Task: estimate the DFT-PBEsol result for Cd at the Y position (Cd(Y)) in cubic Ga₃YN₄ (P4̄3m, cubic) (site fraction 1/4).
Answer: a-axis length 4.673 Å, average nearest-neighbor distance at the 4-coordinate dopant site 2.168 Å and volumetric strain based on volume per atom -0.914 %

Task: estimate the DFT (r2SCAN) result for monoclinic GeCSi₁₀ (Cm, monoclinic) (remark: doubtful: it includes the strain energy of another functional's geometry).
Answer: formation energy 0.10 eV/atom

Q: What does DFT (r2SCAN) give for monoclinic In₂Ga₂As₃N (Pm, monoclinic) (remark: doubtful: it includes the strain energy of another functional's geometry)?
A: The mixing energy relative to InGaN₂ and InGaAs₂ in the Pmc21 structure is 122.7 meV/atom.

Task: estimate the DFT (r2SCAN) result for Si at the P position (Si(P)) in hexagonal BP (P6₃/mmc, hexagonal) (site fraction 1/18) (remark: doubtful).
Answer: total spin magnetic moment of the cell 0.926 Bohr magnetons

Task: estimate the DFT (LDA) result for Heusler Ni2MnSn (Fm-3m).
Answer: net magnetic moment μ 0.94 Bohr magnetons per atom
Experimentally, it has a saturation moment per atom of 1.05 μB (L21, spontaneous magnetisation at 4.2 or 5 K).

Task: estimate the PBEsol+D3 result for cubic Cs₃RbCl₄ (Pm3̄m, cubic) (remark: doubtful: it includes the strain energy of another functional's geometry).
Answer: mixing energy relative to CsCl and RbCl in the Fm3̄m structure 8.464 meV/atom

Q: What does DFT (r2SCAN) give for a freestanding sheet of TaS₂?
A: The DOS within ~0.4 eV of EF is 0.413 states/eV per atom.

Task: estimate the DFT-PBE result for a neutral Si monovacancy (V(Si)) (site 1 of 2) in trigonal SnSi₅C₆ (P31m, trigonal) (supercell of 36 atoms) (remark: doubtful: the moment doesn't fit the electron count, so bands are partly filled on this k-mesh).
Answer: total spin magnetic moment of the cell 1.778 Bohr magnetons and largest local spin magnetic moment μ_spin 0.346 Bohr magnetons

Q: What does DFT-PBE give for the (110) surface of ZrNbCN (P4/mmm) (6.9 Å film)?
A: The theoretical energy gap is 0.00 eV.

Task: estimate the DFT (LDA) result for the (100) surface of Ga3P2As (I-4m2) (5.8 Å film).
Answer: electron affinity (EA) 5.26 eV

Task: estimate the r²SCAN0 result for cubic SrTiO₃ (Pm3̄m, cubic).
Answer: theoretical energy gap 4.32 eV
When it is measured, the band gap is 3.2 eV (powder, photoelectrochemical photocurrent spectrum).

Task: estimate the PET-OMat-S (machine-learned potential) result for a neutral Sb antisite on the S site (Sb(S)) in rhombohedral Tl₃SbS₃ (R3m, rhombohedral) (28-atom host supercell, chemical potentials taken from the elemental phases).
Answer: formation energy 1.72 eV

Q: What does DFT (LDA) give for a (111)-oriented surface of fcc Co (12.0 Å slab)?
A: The workfunction is 5.40 eV.
In the lab, Co (fcc, Fm-3m) shows a work function of 5 eV.

Task: estimate the DFT-PBEsol result for monoclinic Si₂CGe (Cm, monoclinic).
Answer: DOS within ~0.2 eV of EF 0.135 states/eV per atom

Q: What does DFT (LDA) give for a (010)-oriented surface of orthorhombic GdYGe₂ (Amm2, orthorhombic) (4.3 Å slab) (remark: doubtful: it includes the strain energy of another functional's geometry)?
A: The E_surf is 1.95 J m-2.

Q: What does DFT-PBE give for B at the C position (B(C)) (site 1 of 4) in trigonal GeSi₄C₄Sn (P3m1, trigonal) (site fraction 1/12)?
A: The DOS within ~0.4 eV of EF is 0.077 states/eV per atom.